HfSn (R-3m), (11-20) face, film 8.0 angstroms in thickness; DFT (PBE); computed energy gap: 0.00 eV
ordered BiSbSe1.5Te1.25S0.25 (Pm); HSE06@PBE; computed energy gap: 0.42 eV
ordered Cd0.5Zn0.5S0.5Se0.5 (P3m1); PBEsol+D3(BJ); computed energy gap: 0.96 eV [experimental value: Cd0.5Zn0.5S0.5Se0.5 (wurtzite, P63mc): band gap 2.45 eV (film, 300 K, optical transmission)]
ZrSn2S6 (C2/m), freestanding sheet, 2 ML; HSE06@PBE; computed energy gap: 1.85 eV
zinc telluride, film with its surfaces parallel to the (110) planes, ~9 Å thick, outermost Te replaced by S; DFT (PBE); computed energy gap: 1.08 eV
Cu3Al (P21/m); DFT (r2SCAN); computed energy gap: 0.00 eV
SnBiSbTe4 (R3m), sheet, 1 layer; rev-vdW-DF2; computed energy gap: 0.69 eV
GaAlO3 (R3c), (11-20) face, film 9.8 angstroms in thickness; DFT-LDA; computed energy gap: 2.21 eV [experimental value: GaAlO3 (alloy, R-3c): band gap 6.45 eV (film, XPS energy-loss onset)]
orthorhombic TaNi3, (001) face, film 9.0 angstroms in thickness; DFT (r2SCAN); computed energy gap: 0.00 eV
CaTlScN2 (R3m), (11-20) face, film 6.8 angstroms in thickness; DFT (PBEsol); computed energy gap: 1.37 eV
zinc-blende AlAs (F-43m); PBE0@PBE; computed energy gap: 2.75 eV [experimental value: band gap 2.16 eV (298 K)]
ordered Al0.25Ga0.75P (P-43m); DFT (PBE); computed energy gap: 1.63 eV